Computed values

According to r²SCAN, lead cadmium tin telluride (Pb2CdSnTe4) (space group Cmmm) has a volume per atom of 33 Å³/atom.

According to rVV10, C6H14O5 (space group C2) (at 4.5 GPa) has a volume per atom of 7 Å³/atom. When C6H14O5 (C2) at ambient pressure is measured, the volume is 7.92 Å³/atom (296 K, diffraction).

At the GGA-PBEsol level, scandium indium selenide (ScInSe2) (space group R-3m) shows a volume per atom of 24 Å³/atom.

According to rVV10, C2HCl5 (space group Pnma) has a volume per atom of 21 Å³/atom.

At the GGA-PBEsol level, the Mn-Ru-Sn compound MnRu4Sn3 (space group I4/mmm) shows a volume per atom of 15 Å³/atom.

At the r²SCAN+D3(BJ) level, niobium selenide (Nb3Se2) (space group I4/mmm) (+2% biaxial strain in the (001) plane) shows a volume per atom of 20 Å³/atom.

At the GGA-PBEsol level, the Mn-Fe-Pt-Ni compound MnFePtNi (space group Imm2) shows a volume per atom of 12 Å³/atom.

At the r²SCAN level, strontium lanthanum tantalum oxide (Sr2LaTaO6) (space group R-3) shows a volume per atom of 15 Å³/atom.

According to MACE-MPA-0 (machine-learned potential), the Au-Co-Sn compound Au2CoSn (space group Fm-3m) (remark: not the ground state) has a volume per atom of 18 Å³/atom.

At the GGA-PBEsol level, the Ni-Ag-Cu compound NiAgCu5 (space group R3m) (+1% biaxial strain in the (0001) plane) shows a volume per atom of 12 Å³/atom.

At the optB88-vdW level, the Pt-Cu compound Pt2Cu3 (space group I4/mmm) shows a volume per atom of 14 Å³/atom.

According to GGA-PBEsol, Sr5Bi2OTe (space group P4/mmm) (at 3 GPa) has a volume per atom of 30 Å³/atom.

According to PET-OMAD-S (machine-learned potential), Tl3AsSe3 (space group R3m) (+2.25% uniaxial strain along [1-100]) has a volume per atom of 28 Å³/atom. In experiments on unstrained Tl3AsSe3 (R3m), the volume is 28.50 Å³/atom (diffraction).

At the r²SCAN+D3(BJ) level, copper tin oxide (CuSnO2) (space group C2/m) shows a volume per atom of 17 Å³/atom.

At the HSE12 level, TiAu4 (space group I4/m) shows a volume per atom of 17 Å³/atom.

According to GGA-PBEsol, ferroelectric LiNbO3 (space group R3c) has a volume per atom of 11 Å³/atom. As measured, it has a volume of 10.62 Å³/atom (293 K, diffraction).

At the PET-OMAD-S (machine-learned potential) level, Sn3Ge7Si2 (space group Cm) shows a volume per atom of 25 Å³/atom.

According to HSE, Y6FeBi2 (space group P-62m) has a volume per atom of 29 Å³/atom.

According to r²SCAN+D3(BJ), GaAlSe3 (space group Cmc21) (+2% uniaxial strain along [001]) has a volume per atom of 24 Å³/atom.

At the GGA-PBEsol level, ordered Hf0.5Zr0.5Fe2 (space group P-3m1) shows a volume per atom of 14 Å³/atom.

At the PET-OMAD-S (machine-learned potential) level, the Zr-Pd-Au-Ga compound Zr2PdAuGa2 (space group P3m1) (P3m1 order with 25% unlike pairs) shows a volume per atom of 17 Å³/atom.

According to r²SCAN, ordered In0.3Ga0.1Al0.6As0.6Sb0.4 (space group C2) (-1% uniaxial strain along [100]) has a volume per atom of 27 Å³/atom.

At the HSE06+D3 level, CIF3 (space group Cmc21) shows a volume per atom of 21 Å³/atom.

According to SevenNet-l3i5 (machine-learned potential), gold oxide (Au2O) (space group Imma) (remark: doubtful: it relaxed to a cell whose proportions differ from the given one's by over 8%) has a volume per atom of 18 Å³/atom.

At the GGA-PBEsol level, the Mn-Fe-Al compound MnFe4Al3 (space group P4/mmm) (+2% uniaxial strain along [001]) shows a volume per atom of 11 Å³/atom.

At the rev-vdW-DF2 level, ReVS4 (space group R3m) shows a volume per atom of 17 Å³/atom.

At the DFT-LDA level, Na2TeF6 (space group P-31m) (P-31m order with 67% unlike pairs) shows a volume per atom of 14 Å³/atom.

At the PET-OMat-S (machine-learned potential) level, In3GaS4Te2 (space group Cm) (at 6 GPa) shows a volume per atom of 25 Å³/atom.

At the Buckingham (force field) level, brookite TiO2 (space group Pbca) (+0.75% biaxial strain in the (001) plane) shows a volume per atom of 11 Å³/atom. When unstrained TiO2 (Pbca) is measured, the volume is 10.72 Å³/atom (diffraction).

At the r²SCAN+rVV10 level, Ta2Sn3Te10 (space group P-3m1) shows a volume per atom of 31 Å³/atom.

According to r²SCAN, CaSbO3 (space group C2/m) has a volume per atom of 14 Å³/atom.

At the r²SCAN level, In3BP4 (space group Imm2) (-2.4% biaxial strain in the (001) plane) shows a volume per atom of 22 Å³/atom.